First-principles data

At the r²SCAN+D4 level, CdI2-type palladium ditelluride shows a V/N of 25 Å3/atom. Experimentally, it has a volume of 23.90 Å³/atom (113 K, diffraction).
According to revPBE, C15 ScAl2 (#227) has a V/N of 19 Å3/atom.
According to LAK, beta-pyrochlore RbOs2O6 has a V/N of 15 Å3/atom. Measurements on it find a volume of 14.34 Å³/atom (2 K, diffraction).
According to PBE, hexagonal Laves phase NbFe2 has a V/N of 13 Å3/atom.
According to r²SCAN+D3, Tl2SeO4 (Pnma) (remark: D3 may have made this false) has a V/N of 19 Å3/atom. Experimentally, it has a volume of 18.84 Å³/atom (291 K, diffraction).
According to MS2, Li2SO4·H2O (#4) has a V/N of 10 Å3/atom. Experimentally, it has a volume of 10.33 Å³/atom (diffraction).
At the optB86b-vdW level, Tl2SnS3 (#12) shows a V/N of 27 Å3/atom. Experiment gives Tl2SnS3 (C2/m) a volume of 27.15 Å³/atom (diffraction).
At the r²SCAN+D3 level, L21 Ru2MnGa shows a V/N of 13 Å3/atom.
At the OFR2 level, Heusler Ru2HfSn (Fm-3m) shows a V/N of 16 Å3/atom.
According to HSE06, Cu2ZnSnS4 (copper zinc tin sulfide) (#82) has a V/N of 20 Å3/atom. Experiment gives Cu2ZnSnS4 (I-4) a volume of 20.02 Å³/atom (293 K, diffraction).
At the B3LYP level, NaLuS2 (sodium lutetium sulfide) (#166) shows a V/N of 23 Å3/atom. As measured, NaLuS2 (R-3m) has a volume of 21.49 Å³/atom (293 K, diffraction).
According to B3LYP, Pd3P2S8 (P-3m1) has a V/N of 30 Å3/atom. As measured, Pd3P2S8 (P-3m1) has a volume of 22.54 Å³/atom (diffraction).
According to vdW-DF2, half-Heusler titanium nickel tin has a V/N of 19 Å3/atom. Measurements on it find a volume of 17.44 Å³/atom (diffraction).
According to PBE+D3, PbAlO(BO3) (Pnma) has a V/N of 12 Å3/atom. Measurements on it find a volume of 11.33 Å³/atom (diffraction).
According to r2SCAN, NdN (Fm-3m) has a V/N of 17 Å3/atom. Experiment gives it a volume of 17.08 Å³/atom (diffraction).
At the LDA level, Rb2ZrF6 (rubidium hexafluorozirconate) (#164) shows a V/N of 16 Å3/atom. When it is measured, the volume is 17.60 Å³/atom (diffraction).
At the HSEsol level, K3Cu3Th2S7 (#63) shows a V/N of 23 Å3/atom. Experiment gives K3Cu3Th2S7 (Pbcn) a volume of 23.32 Å³/atom (273 K, diffraction).
According to r²SCAN+D3, gamma-Ni31Si12 has a V/N of 10 Å3/atom. As measured, it has a volume of 11.01 Å³/atom (diffraction).
According to r²SCAN-L, klockmannite copper monoselenide has a V/N of 20 Å3/atom. As measured, CuSe (P63/mmc) has a volume of 19.31 Å³/atom (diffraction).
According to BEEF-vdW, Heusler Pd2TiSn has a V/N of 17 Å3/atom.
At the BLYP level, skutterudite iridium triarsenide shows a V/N of 21 Å3/atom. As measured, it has a volume of 18.97 Å³/atom (diffraction).
At the r2SCAN level, NbS2Cl2 (C2/m) shows a V/N of 23 Å3/atom. When NbS2Cl2 (C2/m) is measured, the volume is 21.75 Å³/atom (diffraction).
According to vdW-DF2, ZnSeO3 (zinc selenite) (#61) has a V/N of 15 Å3/atom. In the lab, it shows a volume of 13.40 Å³/atom (diffraction).
According to HSE06+D3, Ba2TiGe2O8 (barium titanium germanate) (#35) has a V/N of 15 Å3/atom. In experiments on it, the volume is 15.61 Å³/atom (diffraction).